DFT results

r2SCAN run on Al3GaN3As (space group P3m1) finished: lattice constant a = 3.310 Å, lattice constant c = 11.09 Å, density = 4.222 g/cm³, mean distance to the nearest neighbour = 1.973 Å
PBEsol run on NbFr2OF5 (space group I4mm), -1.5% uniaxial strain along [100] (remark: without LO-TO splitting) finished: highest zone-center phonon frequency = 869 cm-1
BEEF-vdW run on Zn3LaGe (space group I4mm) finished: density of states within about 0.2 eV of the Fermi level = 0.270 states/eV per atom
B1WC run on GaIn3Se2S2 (space group Cm), at 3 GPa finished: calculated band gap = 1.5 eV
PBEsol run on Mo3HfN4 (space group I4/mmm) finished: volume = 10 Å³/atom
LDA run on AlNi2Ge (space group P4/mmm) finished: density of states within about 0.4 eV of the Fermi level = 0.334 states/eV per atom
r2SCAN run on Zn2MgTe3 (space group P3m1) finished: volume = 30 Å³/atom
MACE-MPA-0 (machine-learned potential) run on Na2H4O2BrI (space group Pmm2) finished: elastic Debye temperature = 236.7 K
MACE-MPA-0 (machine-learned potential) run on Al2Ga5SbAs6 (space group R3m), +3% uniaxial strain along [11-20] finished: energy relative to the unstrained cell = 5.298 meV/atom, uniaxial stress, positive in tension = 2.285 GPa
PET-OMat-S (machine-learned potential) run on TiWNb2C4 (space group Cm) finished: shear modulus (Hill average) = 119.6 GPa, Young's modulus (Hill average) = 312.2 GPa, Poisson's ratio (Hill average) = 0.305, longitudinal speed of sound in a polycrystal = 7.031 km/s, transverse speed of sound in a polycrystal = 3.722 km/s, elastic Debye temperature = 553.7 K
r2SCAN run on ZrW2Mo5 (space group I4/mmm), on the lattice of TaW2Mo5 finished: lowest optical phonon at the zone centre (negative if imaginary) = 127.3 cm⁻¹
r2SCAN run on AlInPAs (space group Pmm2) (remark: without LO-TO splitting) finished: highest zone-center phonon frequency = 400 cm-1
r2SCAN run on Co2HfB2 (space group I4/mmm) (remark: without LO-TO splitting) finished: highest zone-center phonon frequency = 585 cm-1
HSE06 run on LaPO3 (space group R3m) finished: calculated band gap = 4.8 eV
rVV10 run on Ti2Sn3S7Se3 (space group P3m1), +0.75% uniaxial strain along [11-20] (remark: doubtful: the cells may differ in a second way, such as a distortion that only some of them made, so their differences needn't come from the stated change) finished: energy relative to the unstrained cell = 0.324 meV/atom
PBEsol run on GaTiSr2N (space group P4/mmm) finished: lowest optical phonon at the zone centre (negative if imaginary) = -62.44 cm⁻¹
PBEsol run on Si3C2Ge (space group I-4m2) (remark: without LO-TO splitting) finished: highest zone-center phonon frequency = 733 cm-1
HSE06 run on HfSn2GeP4 (space group Cm) finished: volume = 26 Å³/atom
DD-r²SCANH run on In4YLa3O12 (space group Pm) finished: calculated band gap = 5.2 eV
PET-MAD-S 1.6 (machine-learned potential) run on AlIr2Ca2Si (space group P4mm) (remark: without LO-TO splitting) finished: highest zone-center phonon frequency = 349 cm-1
PBEsol run on 2H-silver aluminate, +1.12% shear strain between [11-20] and [0001] finished: lowest optical phonon at the zone centre (negative if imaginary) = 50.83 cm⁻¹, mean lattice thermal conductivity at 300 K = 40.48 W/(m K), lattice thermal conductivity across the c axis at 300 K = 43.71 W/(m K), lattice thermal conductivity along the c axis at 300 K = 34.02 W/(m K), mean lattice thermal conductivity at 300 K with a single isotope of each element = 40.99 W/(m K)
rev-vdW-DF2 run on Zn2RuSc (space group I4/mmm) finished: density of states within about 0.2 eV of the Fermi level = 0.371 states/eV per atom, mean Fermi velocity = 5.977 10⁵ m/s
r²SCAN+SOC run on SnTi3 (space group Pm-3m), +1.6% biaxial strain in the (001) plane finished: calculated band gap = 0.0 eV
mTASK run on Mg3CdSe3Te (space group R3m) (remark: doubtful) finished: hole mass (harmonic mean over directions) = 0.579 m_e
SG4 run on TiW5Sb2 (space group P-4m2) finished: formation energy = 0.2 eV/atom
rVV10 run on GeBi2Te4 (space group R-3m), -1% uniaxial strain along [0001] finished: calculated smallest direct gap = 0.457 eV; vs measured: unstrained GeBi2Te4 (R-3m): band gap 0.18 eV
MGGAC run on ZnCd3Mg2Se6 (space group C222) finished: hole mass (harmonic mean over directions) = 0.479 m_e
PET-OMAD-S (machine-learned potential) run on Sn2InAu (space group P4mm) finished: shear modulus (Hill average) = 5.87 GPa, Young's modulus (Hill average) = 17.07 GPa, elastic constant C11 = 75.64 GPa, elastic constant C12 = 59.15 GPa, elastic constant C13 = 53.04 GPa, elastic constant C33 = 69.44 GPa
r2SCAN run on Li4SrSb2 (space group R-3m), +3% shear strain between [1-100] and [0001] finished: lowest optical phonon at the zone centre (negative if imaginary) = 66.55 cm⁻¹
rMGGAC run on Cd3SnSSe3 (space group R3m), at 1 GPa (remark: doubtful: the gap is so narrow that the bands may be crossed or inverted) finished: calculated smallest direct gap = 1.432 eV
PBEsol run on Cu2AuPd2 (space group C2/m) finished: bulk modulus = 183 GPa
PBEsol run on SnWO4 (space group Pnna), +2.25% biaxial strain in the (100) plane finished: volume = 14 Å³/atom; vs measured: unstrained SnWO4 (Pnna): volume 13.65 Å³/atom (diffraction)